First-principles data

| Formula | Space group | Case | Functional | Theoretical band gap [eV] | experiment |
|---|---|---|---|---|---|
| BaCd2S3 | Immm | on the lattice of BaSr2S3 | HSEsol | 1.2 | - |
| V2O | P-3m1 | on the lattice of Ti2O | MS-B86bl | 0.0 | - |
| L12 Fe3Pt | - | +1.2% biaxial strain in the (110) plane | HSE06 hybrid DFT | 0.0 | - |
| SrMgZnN2 | I4mm | - | HSE06 hybrid DFT | 0.9 | - |
| BaMgAg2Si | I-4m2 | - | SCAN | 0.0 | - |
| Mg2CdP2 | P3m1 | on the lattice of Mg2ZnP2 | WC | 0.9 | - |
| B4P3N | Imm2 | +3% biaxial strain in the (010) plane, other dimensions held | GW (G₀W₀@HSE06) | 1.2 | - |
| ordered In0.5Ga0.5S0.5Se0.5 | P6_3mc | - | HSE06+D3(BJ) | 1.5 | - |
| SnZr3STe7 | P3m1 | -3.6% biaxial strain in the (0001) plane | M06-SX | 0.0 | - |
| ordered In0.75Ga0.25P0.25As0.75 | Amm2 | - | SOGGA11 | 0.0 | - |
| lime (CaO) | - | - | RS-DDH | 6.1 | band gap 7.0 eV (NaCl type, approximate value) |
| Rb2HfF4Cl2 | C2/m | - | r2SCAN+D3(BJ) | 6.4 | - |
| KScSTe | R3m | - | CAM-B3LYP | 4.2 | - |
| 1T-ZrSe2 | P-3m1 | - | r2SCAN+D3(BJ) | 0.6 | band gap 1.12 eV (single crystal, optical absorption) |
| Fr2Li3I2Br3 | C2/m | - | DD-RSH-CAM | 6.7 | - |
| CaS | P63/mmc | -1% uniaxial strain along [11-20] | DFT (PBEsol) | 2.3 | unstrained CaS (Fm-3m): band gap 4.41 eV |
| Ge2PtSe5S | Cm | - | HISS | 1.2 | - |
| InAl3N3P | Pm | -2.25% biaxial strain in the (001) plane | r2SCANh | 0.7 | - |
| CsAgCdTe2 | I-4m2 | - | HSE06 hybrid DFT | 1.8 | - |
| ScPo | P6_3/mmc | - | HSE06 hybrid DFT | 0.0 | - |
| ScGa2N3 | Imm2 | - | HSE06 hybrid DFT | 3.6 | - |
| TiCr2 | Fd-3m | -3% biaxial strain in the (001) plane | HSEsol | 0.0 | - |
| alpha-SnS | Pnma | +3% biaxial strain in the (001) plane, other dimensions held | DFT-LDA | 0.9 | unstrained SnS (orthorhombic, Pnma): band gap 1.08 eV (single crystal, 300 K, indirect, optical absorption) |
| Ba2CN2Cl2 | C2/m | - | N12 | 4.3 | - |
| 4H-SnS2 | P63mc | +2% biaxial strain in the (0001) plane | HSE06+D3(BJ) | 2.0 | unstrained SnS2 (4-layer polytype, P63mc): band gap 2.22 eV (optical absorption) |
| Nb2Mo3 | R-3m | at 6 GPa | r2SCAN+D3(BJ) | 0.0 | - |
| Rb2PdH6 | Fm-3m | +1.6% uniaxial strain along [110], other dimensions held | M05-2X | 6.7 | - |
| Fr2AgAsCl6 | Fm-3m | -1.2% biaxial strain in the (001) plane | DD-RSH-CAM | 2.9 | - |
| Nb6MoPt | Pm-3 | - | SG4 | 0.0 | - |
| ZrScAu2 | P4mm | - | HSE06 hybrid DFT | 0.0 | - |
| K2SnH6 | P-3m1 | - | HSE06 hybrid DFT | 1.9 | - |
| CaAg2Te2 | P-3m1 | - | PBEsol+D3(BJ) | 1.2 | - |